DFT results

We ran r²SCAN on La2GaAlO6 (R-3) and found that its volume is 11.3 Å³ per atom.
We ran r²SCAN on Li2TeO4 (P21/c) and found that its volume is 10.4 Å³ per atom. In experiments on Li2TeO4 (P4122), the volume is 10.82 Å³/atom (diffraction).
When MgGeBr4 (R-3m) is calculated with rev-vdW-DF2, the volume is 28.1 Å³ per atom.
When Ca2CuO2Cl (R-3m) is calculated with r²SCAN, the volume is 18.0 Å³ per atom.
We ran r²SCAN on NaMgVO4 (Pnma) and found that its volume is 11.8 Å³ per atom.
We ran r²SCAN on Rb2Li6Pd (P-3m1) and found that its volume is 31.8 Å³ per atom.
When Ba2CuScO4 (P4/mmm) is calculated with r²SCAN, the volume is 17.0 Å³ per atom.
When La2Mg3Al (P4332) is calculated with r²SCAN, the volume is 26.5 Å³ per atom.